In2GaN3 [P-3m1], +1.5% uniaxial strain along [0001]
functional: PBEsol
remark: without LO-TO splitting
top optical phonon: 550 cm⁻¹

hexagonal Ag3 Cu1 [P6̄m2, hexagonal]
functional: EAM (force field)
shear modulus (Hill average): 32.46 GPa
Young's modulus (Hill average): 88.62 GPa
elastic constant C11: 163.3 GPa
elastic constant C12: 98.68 GPa
elastic constant C13: 74.47 GPa
elastic constant C33: 165.2 GPa

rhombohedral C1 S1 Y2 [R3m, rhombohedral], -0.75% biaxial strain in the (11-20) plane
functional: PBEsol on HSE06 bands with spin–orbit coupling
electron mobility at 300 K (mean over directions): 358.6 cm²/(V s)
electron mobility at 300 K (in the strained plane, on average): 326.6 cm²/(V s)
electron mobility at 300 K (normal to the strained plane): 422.7 cm²/(V s)

cubic As1 Pd1 Sc1 [F4̄3m, cubic]
functional: EV93
remark: doubtful
mean electronic relative permittivity: 17.62
long-wavelength refractive index (mean over directions): 4.198

tetragonal Au1 Ba1 In3 [I4mm, tetragonal], +1% biaxial strain in the (110) plane
functional: MS2
computed band gap: 0.00 eV

triclinic Al1 Ga1 S1 Se2 Te1 Zn1 [P1, triclinic]
functional: HISS
computed smallest direct gap: 3.137 eV
hole mass (harmonic mean over directions): 0.398 m_e
shear modulus (Hill average): 27.26 GPa
Young's modulus (Hill average): 68.01 GPa
Poisson's ratio (Hill average): 0.247
longitudinal speed of sound in a polycrystal: 4.215 km/s

hexagonal zirconium(II) oxide
functional: MS2
volume: 12.8 Å³ per atom
observed: ZrO (Fm-3m): volume = 12.33 Å³/atom (diffraction)

monoclinic La1 O2 [C2/m, monoclinic]
functional: optB86b-vdW
remark: doubtful: it includes the strain energy of another functional's geometry
energy of formation: -3.17 eV per atom